According to r2SCAN, Reuss's bound at 300 K, beryllium oxide (BeO) [F$\bar{4}$3m, No. 216] has a bulk modulus in the Reuss approximation at T = 300 K from the r2SCAN meta-GGA of 214.8 GPa. Experiment gives BeO (hexagonal, P63mc) a bulk modulus of 224.4 GPa (from single-crystal elastic constants).
According to r2SCAN, Reuss's bound at 300 K, the strontium beryllium zirconium oxide SrBe$_4$ZrO$_7$ [P6$_3$mc, No. 186] has a bulk modulus in the Reuss approximation at T = 300 K from the r2SCAN meta-GGA of 186.3 GPa.
According to r2SCAN, Reuss's bound at 300 K, the magnesium tantalum oxide Mg$_3$Ta$_6$O$_{11}$ [P$\bar{3}$m1, No. 164] has a bulk modulus in the Reuss approximation at T = 300 K from the r2SCAN meta-GGA of 197.7 GPa.
According to r2SCAN, Reuss's bound at 300 K, the manganese chromium selenide MnCrSe$_2$ [C2/m, No. 12] has a bulk modulus in the Reuss approximation at T = 300 K from the r2SCAN meta-GGA of 52.2 GPa.
According to r2SCAN, Reuss's bound at 300 K, Cu$_3$Sn intermetallic [P6$_3$/mmc, No. 194] has a bulk modulus in the Reuss approximation at T = 300 K from the r2SCAN meta-GGA of 111.7 GPa. Measurements on Cu3Sn (Pmmn) find a bulk modulus of 113.8 GPa (ultrasonic pulse-echo).
According to r2SCAN, Reuss's bound at 300 K, BaBO3 [Pnma] has a bulk modulus in the Reuss approximation at T = 300 K from the r2SCAN meta-GGA of 50.3 GPa.
At the r2SCAN, Reuss's bound at 300 K level, MgNi2Ge [Fm-3m] shows a bulk modulus in the Reuss approximation at T = 300 K from the r2SCAN meta-GGA of 132.1 GPa.
At the r2SCAN+rVV10, Reuss's bound at 300 K level, nickel disulfide (NiS$_2$) [Fd$\bar{3}$m, No. 227] shows a bulk modulus in the Reuss approximation at T = 300 K from the r2SCAN meta-GGA of 63.8 GPa. In experiments on NiS2 (vaesite, Pa-3), the bulk modulus is 109 GPa (isothermal, linear P-V fit to 4 GPa, static compression).